DFT results

Crystal	Space group	System	Functional	Remark	Result	observed
WSiO4	I41md	(110) surface, 4.3 Å film	PBEsol	-	mean NN distance 1.727 Å; height difference between the highest and lowest nuclei in the film 4.322 Å; minimum interatomic distance 1.645 Å	-
PtFeCo3Ni3	P4mm	under -1.5% of biaxial strain in the (001) plane	PBE	-	a-axis length 3.540 Å; cell parameter along the c axis 7.363 Å	-
ordered Ge0.5Si0.5O2	C2, monoclinic	neutral fluorine interstitial (F_i), 36-atom cell	r²SCAN	-	M_tot per cell 1 Bohr magnetons; maximum site-projected spin moment 0.476 Bohr magnetons	-
(110) NiCuAl2 surface	P4/mmm, tetragonal	4.1 Å film	PBEsol	-	E_vac − EF 4.49 eV	-
MgNiF4	Cmmm, orthorhombic	neutral magnesium-site vacancy (V_Mg), 24-atom cell	HSEsol	doubtful	computed largest Eg near the Fermi energy 1.986 eV; M_tot per cell 6.003 Bohr magnetons; maximum site-projected spin moment 1.786 Bohr magnetons	-
(100) zinc dichloride surface	Pna21, orthorhombic	12.8 Å film	PBEsol	-	mean NN distance 2.210 Å; height difference between the highest and lowest nuclei in the film 10.92 Å; minimum interatomic distance 2.133 Å	-
aluminium nitride	-	(110) film, about 11 Å thick, with Ga for the outermost Al	PBE	-	computed VBM–CBM gap 2.35 eV	-
Li2GeSe3	Cc	-	AM05	-	CBM effective mass 0.39 mₑ	-
TeSe	P4/mmm, tetragonal	-	optB88-vdW	-	heat of formation 0.10 eV atom⁻¹	-
(010) ordered W0.5Mo0.5 surface	Pmm2, orthorhombic	6.7 Å film	PBEsol	-	γ_surf 3.42 J m-2	-
Ni2GeSi	P21/m	(001) surface, 5.8 Å film	PBE	doubtful	density of states within about 0.2 eV of the Fermi energy 0.554 states/eV per atom	-
(10-10) YSc2N3 surface	P-3m1, trigonal	5.6 Å film	PBE	-	density of states within about 0.2 eV of the Fermi energy 0.464 states/eV per atom	-
NbCu	P63/mmc, hexagonal	-	PBEsol	-	heat of formation 0.58 eV atom⁻¹	-
ordered GeS0.5Se0.5	Pmc21, orthorhombic	sheet, 1 layer	LDA	-	conduction band minimum below the vacuum level 3.62 eV	-
HfWN2	P-6m2, hexagonal	-	MACE-MPA-0 (machine-learned potential)	-	lowest optical-branch frequency at the BZ center (negative for an imaginary mode) 87.18 cm⁻¹	-
NaMgBO3	C2/c, monoclinic	germanium-on-boron substitution (Ge_B), 25% Ge	PBEsol	-	M_tot per cell 1 Bohr magnetons; maximum site-projected spin moment 0.147 Bohr magnetons	-
indium gallium zinc oxide	R3m, rhombohedral	mercury-on-gallium substitution (Hg_Ga), 1 in 4	PBEsol	doubtful	M_tot per cell 0.906 Bohr magnetons	-
(100) EuPd2Si2 surface	I4/mmm, tetragonal	4.2 Å film	PW91	-	E_vac − EF 3.79 eV	-
ordered AlP0.5As0.5	P3m1, trigonal	-	PBEsol	-	a-axis length 3.939 Å; cell parameter along the c axis 6.463 Å	-
(110) RuRh2Co2 surface	I4/mmm, tetragonal	7.5 Å film	PBEsol	-	γ_surf 2.88 J m-2	-
Ta2NbCN2	P1, triclinic	neutral tantalum-site vacancy (V_Ta) (3-fold site), 36-atom cell	PBE	-	density of states within about 0.4 eV of the Fermi energy 0.289 states/eV per atom	-
(010) M'-type yttrium orthotantalate surface	-	16.6 Å film	HSE06@PBE	-	computed minimum vertical band gap 6.112 eV	bulk YTaO4 (C2/c): band gap 5.0 eV (transmittance)
Mg2CdSe2S	Cmc21, orthorhombic	-	MACE-MPA-0 (machine-learned potential)	-	shear modulus (VRH average) 16.22 GPa; polycrystalline Young's modulus (Hill) 43.61 GPa; largest normal-mode wavenumber at the simulation cell's Brillouin-zone center 313.6 cm⁻¹; mixing enthalpy with respect to Cmc21 Cd3Se2S and Cmc21 Mg3Se2S 8.656 meV atom⁻¹; isotropic Poisson ratio (VRH) 0.344; longitudinal sound speed in the polycrystalline material 4.340 km/s	-
ordered Sc2S1.5Se1.5	-	neutral sulfur-site vacancy (V_S) (3-fold site) in a sheet, 20-atom cell, from the pure elements	WC	doubtful: it includes the strain energy of another functional's geometry	E_form 4.01 eV	-
rock-salt SnTe	Fm-3m	-	PBE	doubtful: it includes the strain energy of another functional's geometry	heat of formation -0.27 eV atom⁻¹	formation enthalpy -59.4 kJ/mol
(001) face-centered cubic gold surface	-	12.5 Å film	PBE	-	E_vac − EF 5.05 eV	work function 5.47 eV (fcc, single crystal, (001) face)
(110) zinc-blende gallium(III) antimonide surface	F-43m, cubic	8.6 Å film	PBE	-	conduction band minimum below the vacuum level 3.84 eV	electron affinity 4.06 eV (single crystal, (110) face, photoelectric threshold minus gap)
CSi2	Imm2	-	RPBE	-	volume 13.4 Å³/atom	-
InGa3Al2P6	C2, monoclinic	-	PBEsol	-	bulk modulus 82 GPa	-
(001) scheelite-type AgO4I surface	-	11.7 Å film	r²SCAN	-	ionization potential (IP) 7.38 eV	-
In4AlGa3S2Se6	P3m1, trigonal	-	PBE+D3(BJ)	-	heat of formation -0.54 eV atom⁻¹	-
AlB2-type zirconium boride	-	neutral boron self-interstitial (B_i), 24-atom cell, B-rich	r²SCAN	-	E_form 6.32 eV	-